DFT results

crystal & space group & case & theory & remark & result & experimental value \\
\hline
hematite (ferric oxide) & - & (0001) surface plane, thickness t = 8.8 Å & LDA & doubtful & work function 3.99 eV & work function 5.4 eV (α, single crystal, (0001) face, polished and annealed) \\
ScAlN$_2$(010) slab & Pmmn, no. 59 & thickness t = 4.4 Å & PBEsol & - & electron affinity 2.50 eV & - \\
In$_2$GaPAs$_2$ & P3m1, no. 156 & neutral P-site vacancy (V$_{P}$), 24-atom cell, chemical potentials of the pure elements & PET-OMat-S (machine-learned potential) & - & formation energy 2.25 eV & - \\
gold(001) slab & Fm$\bar{3}$m, no. 225 & thickness t = 4.2 Å & PBE & - & work function 5.40 eV & work function 5.47 eV (fcc, single crystal, (001) face) \\
Y$_2$Zn$_{17}$ & R$\bar{3}$m, no. 166 & substitutional Ni on the Zn site (Ni$_{Zn}$) (14-fold site), dopant: Ni, 5.88% & optB88-vdW & - & density of states within about 0.4 eV of the Fermi level 0.354 states/eV per atom & - \\
PdNi$_5$ & C2/m, no. 12 & substitutional Co on the Ni site (Co$_{Ni}$) (next to 9 Ni and 3 Pd), substitution level 1/30 & r2SCAN & doubtful: it includes the strain energy of another functional's geometry & substitution energy -0.02 eV & - \\
aluminum chloride & C2/m, no. 12 & freestanding sheet, 1L & HSE06@PBE & - & electron affinity 1.77 eV & - \\
In$_3$GaSb$_4$ & P$\bar{4}$3m, no. 215 & - & WC & - & shear modulus (Hill average) 21.52 GPa; Young's modulus (Hill average) 55.67 GPa; highest zone-centre vibration of the computed cell 195.0 cm⁻¹; energy of mixing from InSb and GaSb in the F-43m structure 9.507 meV/atom; Poisson's ratio (Hill average) 0.294; Vickers hardness (empirical estimate) 3.249 GPa & - \\
LaYSi & I4/mmm & neutral Si interstitial, 30-atom cell, from the pure elements & PET-MAD-S 1.6 (machine-learned potential) & - & formation energy 0.08 eV & - \\
wurtzite MgTe & P63mc & - & PBEsol & - & lattice constant a 4.562 Å; lattice constant c 7.416 Å & a = 4.54, c = 7.395 Å \\
TaNbCN & R3m & neutral C interstitial, 28-atom cell & PBEsol & - & density of states within about 0.4 eV of the Fermi level 0.317 states/eV per atom & - \\
HfZrV$_2$Te$_8$ & P2/m, no. 10 & - & PBE+D3(BJ) & - & density of states within about 0.4 eV of the Fermi level 0.586 states/eV per atom; spin polarisation near the Fermi level 46.81 %; largest spin moment on one atom 1.340 μB & - \\
Li2CdSiO4 & Pmn21 & - & PBEsol & - & formation energy -2.24 eV per atom & - \\
Al$_3$As$_2$Sb(11$\bar{2}$0) slab & P3m1, no. 156 & thickness t = 10.3 Å & r2SCAN+rVV10 & - & electron affinity 4.42 eV & - \\
CuInSeS & Cc, no. 9 & - & HSEsol & - & calculated band gap 0.94 eV & CuInSeS (alloy, I-42d): band gap 1.2 eV \\
YLuN2 & P4/mmm & (110) surface, 4.7 Å film & PBE & - & electron affinity 2.18 eV & - \\
MgZnO$_2$(11$\bar{2}$0) slab & R3m, no. 160 & thickness t = 4.9 Å & GLLB-SC & - & calculated band gap 5.01 eV & Mg0.5Zn0.5O (alloy): band gap 4.5 eV (film) \\
Li$_2$MgPb & Fm$\bar{3}$m, no. 225 & neutral Li-site vacancy (V$_{Li}$), 32-atom cell, chemical potentials of the pure elements & PBEsol & doubtful & formation energy 0.68 eV & - \\
CrFeCoZn(110) slab & F$\bar{4}$3m, no. 216 & thickness t = 8.2 Å & PBEsol & doubtful & mean distance to the nearest neighbour 2.366 Å; distance between the film's outermost nuclei 7.076 Å; shortest distance between two atoms 2.203 Å & - \\
PtNiGeSi & Pmn21 & Pb substituting for Pt, 1 in 8 & PBEsol & - & lattice constant a 3.520 Å; lattice constant b 5.652 Å; lattice constant c 5.855 Å; mean distance from the doped site to its 10 nearest neighbours 2.804 Å; change in volume per atom 3.441 % & - \\
TiSnS4 & - & sheet & RPBE & - & electron affinity 6.21 eV & - \\
C15 SrPd$_2$ & - & - & r2SCAN & - & volume 20.3 Å³ per atom & volume 19.77 Å³/atom (diffraction) \\
Mg$_{14}$MoGa & Amm2, no. 38 & neutral H interstitial defect (H$_{i}$), 32-atom supercell & r2SCAN & - & density of states within about 0.4 eV of the Fermi level 0.480 states/eV per atom & - \\
FeSi-type cobalt monogermanide(001) slab & - & thickness t = 9.3 Å & r2SCAN & - & mean distance to the nearest neighbour 2.344 Å; distance between the film's outermost nuclei 7.952 Å; shortest distance between two atoms 2.322 Å & - \\